Calculated properties

- wurtzite AlN [P63mc]: PBE+D3 high-frequency dielectric constant 4.51; vs experimental value: electronic permittivity = 4.6
- trigonal Pb5Ge3O11 [No. 143]: vdW-DF2 E_form -1.60 eV per atom
- rhombohedral Na3Li(SO4)2·6H2O [No. 161]: LAK E_form -1.49 eV per atom
- cubic NaClO3 [No. 198]: rVV10 rigidity modulus μ of the isotropic aggregate 16.5 GPa, Young's modulus of a randomly oriented polycrystal 42.4 GPa, Poisson's ratio of a randomly oriented polycrystal 0.288, second-order elastic constant C11 63.0 GPa, second-order elastic constant C12 18.6 GPa, second-order elastic constant C13 18.6 GPa; vs experimental value: shear modulus = 13.8 GPa (cubic, 298 K, Hill average of single-crystal constants, ultrasonic pulse), Poisson's ratio = 0.277 (cubic, 298 K, Hill average of single-crystal constants, resonance), C11 = 48.9 GPa (single crystal, 299 K), C12 = 14.1 GPa (single crystal, 293 K, ultrasonic)
- alpha-MnMoO4 [C2/m]: r²SCANh a 10.479 angstrom, b 9.483 angstrom, c-axis lattice parameter 7.140 angstrom, β 106.42 deg; vs experimental value: a = 10.469, b = 9.516, c = 7.143 Å (single crystal, single-crystal X-ray diffraction, on the paper's own axes)
- tetragonal EuIr2Si2 [No. 139]: LAK spin moment per Eu atom 6.70 μB
- scheelite-type BaMoO4: revPBE+D3 calculated smallest direct band-gap energy E_g,dir 4.04 eV; vs experimental value: optical gap = 4.5 eV (scheelite, powder, ball-milled 5 h at 500 rpm, crystallite size 24 nm, UV-Vis absorption)
- CdCl2-type NiI2: revPBE+D3 (remark: D3 may have made this false) E_form -0.13 eV per atom; vs experimental value: formation enthalpy = -86 kJ/mol (hexagonal)
- B2 NiAl [Pm-3m]: revTPSS V/N 11.7 Å3/atom; vs experimental value: volume = 11.96 Å³/atom (diffraction)
- L12 LuPt3 [Pm-3m]: vdW-DF2 net magnetic moment μ 0.00 μB/atom
- Er3Al5O12 [Ia-3d]: PBE+D3 longitudinal elastic wave velocity 7.13 km s⁻¹, transverse speed of sound 4.11 km s⁻¹, Debye characteristic temperature 617 K; vs experimental value: Debye temperature = 630 K
- monoclinic RbAuCl4 [No. 15], after r2SCAN+rVV10 structural relaxation: CAM-B3LYP calculated energy gap 6.17 eV; vs experimental value: optical gap = 2.37 eV (layered ABX4 type, monoclinic, powder absorption spectroscopy)
- rhombohedral NaBO2 [No. 167]: PET-MAD (a learned potential that was trained on r²SCAN), at its own relaxed structure and not DFT's E_form -2.44 eV per atom; vs experimental value: formation enthalpy = -977 kJ/mol, or -2.531 eV/atom (298 K)
- rutile MgF2 [P42/mnm], on the r2SCAN structure: RPA E_coh 4.76 eV per atom; vs experimental value: cohesive energy = 336.82 kcal/mol (single crystal, atomization enthalpy at 298.15 K)
- orthorhombic K2SO4: vdW-DF2 bulk modulus B_0 34 GPa
- tetragonal CoGa3 [No. 136]: DFT-r2SCAN spin moment per Co atom 0.00 μB
- rock salt RbI [No. 225]: revTPSS E_form -1.58 eV per atom; vs experimental value: formation enthalpy = -330 kJ/mol, or -1.7 eV/atom (298 K, thermochemical table)
- corundum-type Mg4Nb2O9: DFT-HSE06 V/N 10.7 Å3/atom; vs experimental value: volume = 10.79 Å³/atom (diffraction)
- cubic KCoF3: r²SCAN+U second-order elastic constant C33 150 GPa, second-order elastic constant C44 33.3 GPa, second-order elastic constant C66 33.3 GPa
- gray Se: r²SCAN+rVV10 E_coh 2.70 eV per atom; vs experimental value: cohesive energy = 227.2 kJ/mol (standard enthalpy of atomization)
- AlB2-type CrB2 [P6/mmm]: PBE+D3 E_form -0.40 eV per atom; vs experimental value: formation enthalpy = -129.8 kJ/mol (hexagonal)
- monoclinic BaSnS2 [No. 14], after r2SCAN+rVV10 structural relaxation: HISS calculated smallest direct band-gap energy E_g,dir 2.76 eV; vs experimental value: band gap = 2.4 eV (monoclinic)
- rhombohedral YFe3 [No. 166]: optB86b-vdW net magnetic moment μ 1.29 μB/atom; vs experimental value: saturation moment per atom = 1.31 μB
- monoclinic Ca2AlTaO6 [No. 14]: PBE0 V/N 11.1 Å3/atom
- perovskite CaSnO3: DFT (LDA) E_form -2.61 eV per atom
- monoclinic CuCd(SeO3)2 [No. 14]: PBE+D3 V/N 14.4 Å3/atom; vs experimental value: volume = 14.13 Å³/atom (293 K, diffraction)
- Rb2ZrF6 [P-3m1]: revPBE+D3 maximum Gamma-point phonon wavenumber with the LO-TO correction 552 cm^-1
- orthorhombic BaZnF4 [No. 36]: SCAN V/N 14.6 Å3/atom; vs experimental value: volume = 14.79 Å³/atom (10 K, diffraction)
- monoclinic K3Ta2AsS11 [No. 9]: revPBE+D3 calculated energy gap 1.81 eV; vs experimental value: optical gap = 2.21 eV (powder, electronic absorption spectroscopy)
- cubic Laves phase CePt2: optB88-vdW a 7.777 angstrom; vs experimental value: a = 7.723 Å (C15 Cu2Mg type)
- orthorhombic BeSiN2 [No. 33]: RPBE a 5.030 angstrom, b 5.812 angstrom, c-axis lattice parameter 4.729 angstrom; vs experimental value: a = 2.869, c = 4.668 Å (mean value; basic cell, superstructure ignored, on the paper's own axes)
- rhombohedral LuCo3 [No. 166]: optB86b-vdW V/N 13.7 Å3/atom